DFT results

trigonal MoSn₄S₁₀ [P3̄m1, #164] by DFT-LDA (remark: doubtful: it includes the strain energy of another functional's geometry) => formation enthalpy -0.5 eV/atom
trigonal Ni₂In₃ [P3̄m1, #164], +2% (0001) biaxial strain, out-of-plane dimension fixed by DFT (PBE) => lowest ω_opt(Γ) (< 0 if imaginary) 95.22 cm^-1
orthorhombic Hf₄C₃N [Cmmm, #65], uniaxial strain ∥ [100]: +3% by DFT (PBEsol) => average DOS within approximately ±0.2 eV of the Fermi level 0.170 states/eV per atom, E_strain 15.37 meV/atom, uniaxial tensile stress (negative in compression) 13.45 GPa
orthorhombic SrSbBr [Fdd2, #43] by PET-MAD-S 1.6 (machine-learned potential) => lowest ω_opt(Γ) (< 0 if imaginary) 15.07 cm^-1
WC-type NbN [P-6m2], +3% uniaxial strain along [1-100], other dimensions held by r2SCAN meta-GGA => average DOS within approximately ±0.2 eV of the Fermi level 0.083 states/eV per atom, E_strain 17.20 meV/atom, uniaxial tensile stress (negative in compression) 16.37 GPa
rhombohedral Pb₅Zr₃Hf₂O₁₅ [R3m, #160] by rSCAN (remark: doubtful: it includes the strain energy of another functional's geometry) => formation enthalpy -2.8 eV/atom
CaI2 [Pnnm], -0.8% uniaxial strain along [010] by DFT (PBEsol) => static dielectric constant κ 8
MgZn2O3 [P3m1] by optB86b-vdW (remark: doubtful: it includes the strain energy of another functional's geometry) => formation enthalpy -2.0 eV/atom
tetragonal K₄OI₂ [I4/mmm, #139], -2% equibiaxial strain in (100) by PET-OMat-S+D3(BJ) (machine-learned potential) => average volume per atom 33 Å³/atom
tetragonal MoSiC₂ [P4̄m2, #115] by DFT (PBE) => average DOS within approximately ±0.2 eV of the Fermi level 0.697 states/eV per atom, Fermi-surface average of v_F 3.727 10⁵ m/s, Drude ħω_p (rms average over x, y and z) 5.280 eV, basal-plane Drude plasma energy ħω_p 5.518 eV, ω_p ∥ c 4.771 eV, product of resistivity and electron mean free path, averaged over directions 8.147 10⁻¹⁶ Ω m²
rhombohedral Sb₈Te₉ [R3̄m, #166], uniaxial strain ∥ [112̄0]: +2% by PBE+D3(BJ) => average volume per atom 31 Å³/atom [experiment: unstrained Sb8Te9 (R-3m): volume 31.85 Å³/atom (293 K, diffraction)]
orthorhombic BaCaZr₂O₆ [Pmm2, #25] by DFT (PBEsol) => effective mass of electrons 0.71 m0
orthorhombic HfSiO₄ [Ima2, #46] by DFT (PBE) => average volume per atom 25 Å³/atom [experiment: HfSiO4 (I41/amd): volume 10.73 Å³/atom (diffraction)]
trigonal Hg₃Se₂Te [P3̄m1, #164] by DFT (PBEsol) (remark: doubtful) => average DOS within approximately ±0.2 eV of the Fermi level 0.481 states/eV per atom
tetragonal NaBiTe₂ [I4₁/amd, #141], under +2.25% shear between [110] and [001] by DFT (PBEsol) (remark: doubtful: the cells may differ in a second way, such as a distortion that only some of them made, so their differences needn't come from the stated change) => E_strain 0.115 meV/atom, shearing stress 0.157 GPa
hexagonal MoSeTe [P6̄m2, #187], +2% (0001) biaxial strain, out-of-plane dimension fixed by rev-vdW-DF2 (remark: without LO-TO splitting) => highest-frequency Γ mode without LO–TO splitting 321 cm^-1
TlAlSSe [R3m] by SevenNet-l3i5 (machine-learned potential) => G_VRH 20.78 GPa, polycrystalline Young's modulus (Hill) 54.20 GPa, c11 86.77 GPa, c12 35.60 GPa, c13 28.42 GPa, c33 63.75 GPa
cubic AlGaP₂ [F4̄3m, #216] by revPBE (remark: doubtful: it includes the strain energy of another functional's geometry) => relative energy vs. P4̄m2 ordering -0.654 meV/atom
c-BP, uniaxial strain ∥ [111]: -0.5% by PBE+D3 => average volume per atom 12 Å³/atom [experiment: unstrained BP (F-43m): volume 11.68 Å³/atom (diffraction)]
L12 TiZn₃ [Pm3̄m, #221] by optB88-vdW => average volume per atom 15 Å³/atom [experiment: volume 15.20 Å³/atom (diffraction)]
orthorhombic GaAl₃As₄ [Amm2, #38], uniaxial strain ∥ [100]: +3% by HSE06@PBE => calculated smallest direct gap 1.612 eV [experiment: unstrained Ga0.25Al0.75As (alloy, F-43m): smallest direct gap 2.42 eV (300 K, Schottky barrier photoresponse)]
trigonal SnTiSSe₃ [P3m1, #156] by PBE+D3(BJ) => formation enthalpy -0.8 eV/atom
NaCl by GW (G₀W₀@PBE) => calculated electronic band gap 8.0 eV [experiment: band gap 8.75 eV]
orthorhombic WTiSi₂ [Pmc2₁, #26], under uniaxial strain of +1.5% in the [010] direction, other dimensions fixed by DFT (PBEsol) => calculated electronic band gap 0.0 eV
trigonal GeSi₃O₈ [P3, #143], +1% equibiaxial strain in (101̄0) by DFT (PBE) => E_strain 1.468 meV/atom, mean in-plane normal stress in the tension-positive convention 1.610 GPa
Rb4ZrSe4 [P-43m] by DFT (PBEsol) => calculated smallest direct gap 2.644 eV
trigonal Cd₂ZnSeTe₂ [P3m1, #156], -1.6% equibiaxial strain in (101̄0) by DFT (PBEsol) => average volume per atom 30 Å³/atom
PtO₂, ultrathin sheet, biaxial in-plane strain ε = -0.8% by HSE06@PBE => calculated smallest direct gap 3.828 eV
hexagonal WSb [P6̄m2, #187], pressurized to 10 GPa by DFT (PBE) => cell length a 3.218 Å, unit-cell parameter c 4.067 Å, ρ_calc 13.92 g cm⁻³, average nearest-neighbour interatomic distance 2.754 Å, mean bond length between the Sb site and its 6 nearest neighbours 2.754 Å
orthorhombic In₂GaAlAs₂P₂ [Pmm2, #25] by PBE+D3(BJ) => effective mass of electrons 0.09 m0
zinc-blende ZnO, -2% equibiaxial strain in (111) by DFT (PBE) => cell length a 4.583 Å, ρ_calc 5.619 g cm⁻³, average nearest-neighbour interatomic distance 1.985 Å, shortest O–neighbor distance in the first coordination shell 1.985 Å, maximum first-shell O–neighbour separation r_max 1.987 Å, strain along the (111) plane normal 1.656 % [experiment: unstrained ZnO (P63mc): density 5.61 g/cm³ (theoretical density); unstrained ZnO (zinc-blende, F-43m): a = 4.47 Å]
orthorhombic Ba₃B₂N₄ [P2₁2₁2₁, #19] by DFT (PBEsol) => calculated electronic band gap 2.5 eV